Calculated properties

HfZrTiN3 in Imm2, (010) surface, 6.7 Å film; DFT (PBEsol); work function 2.48 eV
GaNiTi in P-62m, (10-10) surface, d_slab = 5.8 Å; DFT (r2SCAN); work function 4.32 eV
SnSb (tin antimonide) in I-4m2, (100) surface, d_slab = 11.9 Å; DFT (PBE); work function 4.38 eV
Rh3Te4 in C2/m, (110) surface, d_slab = 7.6 Å; DFT (PBEsol); work function 4.73 eV
Fe (iron) in Fm-3m, (001) surface, d_slab = 8.5 Å; DFT (PBE) (remark: doubtful); work function 4.89 eV; vs measured: Fe (Im-3m): work function = 4.67 eV ((001) face)
RuNiGe2 in P21/m, (001) surface, 18.9 Å film; DFT (r2SCAN); work function 4.59 eV
SbVSe4 in P2/m, 2D sheet, 2-layer; optB86b-vdW (remark: doubtful); work function 5.46 eV
Al6CuNi2Pt in P3m1, (11-20) surface, d_slab = 4.1 Å; r²SCAN+rVV10; work function 4.74 eV
zinc-blende indium bismuthide, (110) surface, d_slab = 7.1 Å; DFT (PBE); work function 4.18 eV
NiPdSi2 in Pmn2_1, (100) surface, d_slab = 10.2 Å; DFT (PBE); work function 4.70 eV
oP10-iron tetraboride, (010) surface, d_slab = 10.5 Å; DFT (r2SCAN) (remark: doubtful); work function 5.84 eV
InGa2Al2Sb5 in R3m, (11-20) surface, 6.6 Å film; DFT (PBEsol) (remark: doubtful); work function 4.73 eV